Computed values

Formula  Symmetry  Case  Theory  Remark  Result  experimental value
La3Si2  P4/mbm, no. 127  biaxially strained by -2.4% in the (001) plane, cell otherwise fixed  r²SCAN  -  calculated Eg 0.00 eV  -
Co2Ru2TiTa  Imm2, no. 44  biaxially strained by -4.5% in the (010) plane, cell otherwise fixed  SevenNet-l3i5 (machine-learned potential)  -  elastic strain energy 94.60 meV/atom; average in-plane stress (tensile positive) -27.47 GPa  -
Ga2In2SSe3  -  2D sheet, ε_biax = -1.5% in plane  PBEsol  doubtful  ionization potential (IP) 5.96 eV  -
MnBiO2F2  C2/c, no. 15  -  PBE+U  -  unit cell dimension a 11.75 Å; lattice parameter b 5.172 Å; c 5.868 Å; lattice angle β of the conventional cell 103.7 °  -
BiSbTe3  P3m1, no. 156  +1.5% strain applied along the [11-20] axis  MACE-MPA-0+D3(BJ) (machine-learned potential)  -  elastic strain energy 0.841 meV/atom; longitudinal stress in uniaxial tension (+) or compression (−) 0.546 GPa  -
tantalum diselenide  P63/mmc, no. 194  -  vdW-DF-C09  -  lowest zone-center optical phonon frequency (negative if imaginary) 18.61 1/cm  -
In2Ga3P5  R3m  at 4 GPa  GFN1-xTB (tight binding)  -  mean atomic volume 22.5 A^3/atom  -
GeHfO4  P21/m  +3% uniaxial strain along [100], other dimensions held  PBEsol  doubtful  harmonic average of the effective mass of holes over crystal directions 3.211 m_0  -
wurtzite magnesium oxide  P63mc, no. 186  ε = +1.6% along [11-20], all other strain components zero  HSE06@PBE  -  calculated Eg 4.95 eV  unstrained MgO (rock salt, Fm-3m): band gap 7.83 eV
iridium oxide  P42/mnm, no. 136  -  MACE-MPA-0 (machine-learned potential)  -  mean atomic volume 11.1 A^3/atom  volume 10.68 Å³/atom (diffraction)
ReWS4  Cm, no. 8  biaxially strained by +3% in the (100) plane, cell otherwise fixed  r2SCAN+D3(BJ)  -  mean NN distance 2.395 Å; minimum first-shell coordination distance d_min of W 2.406 Å; longest W bond length in the first coordination shell 2.450 Å  -
MoW2O9  Cmmm, no. 65  +1% (010) biaxial strain  vdW-DF-cx  doubtful: the gap is so narrow that the bands may be crossed or inverted  calculated direct band gap 0.878 eV  -